- FrInTe2 (P63/mmc): PET-MAD-S 1.6 (machine-learned potential) elastic constant C44 14.46 GPa, Poisson's ratio (Hill average) 0.305, longitudinal speed of sound in a polycrystal 2.668 km/s, transverse speed of sound in a polycrystal 1.414 km/s, elastic Debye temperature 139.6 K
- Cd3Sn2Se4Te (R3m): r²SCAN formation energy -0.50 eV/atom
- L21 MnNi2Ga: HSE12s (remark: doubtful) lowest optical phonon at the zone centre (negative if imaginary) 190.8 cm⁻¹
- Heusler MnCo2Si: r²SCAN volume 10.9 Å³/atom; vs experimental value: volume = 11.09 Å³/atom (diffraction)
- ZrW2Mo5 (I4/mmm): GGA-PBEsol calculated band gap 0.00 eV
- LaRhPdAu (Pmmm): r²SCAN density of states within about 0.2 eV of the Fermi level 0.376 states/eV per atom, mean Fermi velocity 5.446 10⁵ m/s, Drude plasma energy (mean over directions) 4.360 eV, resistivity times mean free path, ρλ (mean over directions) 17.88 10⁻¹⁶ Ω m²
- ordered Sn0.5Ge0.5Te2 (P-42c): PET-OMat-S (machine-learned potential) lowest optical phonon at the zone centre (negative if imaginary) 29.22 cm⁻¹
- TaNbCu3Al3 (P4mm), (001) plane strained biaxially by +1.5%: r²SCAN+D3(BJ)-ATM volume 14.7 Å³/atom
- Ti4Cr (I4/m): GGA-PBEsol formation energy 0.02 eV/atom
- Ni2Co3 (I4/mmm): r²SCAN elastic constant C44 128.8 GPa, largest spin moment on one atom 2.009 μB
- SnZr2S2Se4 (C2): HSE06+D3(BJ) calculated band gap 0.43 eV
- YBi3O4Se2 (Amm2), (001) plane strained biaxially by +1%: HSE12s calculated band gap 2.01 eV
- Ca2PtPd (P4/mmm): optB88-vdW (remark: doubtful: it relaxed to a cell whose proportions differ from the given one's by over 8%) density of states within about 0.2 eV of the Fermi level 0.257 states/eV per atom, mean Fermi velocity 5.597 10⁵ m/s
- ordered Lu2S2Te0.5Se0.5 (C2/m): r²SCAN lowest optical phonon at the zone centre (negative if imaginary) 22.85 cm⁻¹
- CaZrPt2 (P4/mmm): SevenNet-l3i5 (machine-learned potential) bulk modulus 103 GPa
- Hg5SeTe4 (R3m): GGA-PBEsol formation energy -0.15 eV/atom